[GGA-PBEsol] ZrSiSe in P4/nmm, on the lattice of ZrSiS: calculated VBM–CBM gap = 0.00 eV
[HSE06@PBE] MgZnO₂ in P3m1, under 5 GPa pressure: calculated VBM–CBM gap = 3.72 eV [experiment: MgZnO2 (alloy, P63mc): band gap = 4.5 eV (film)]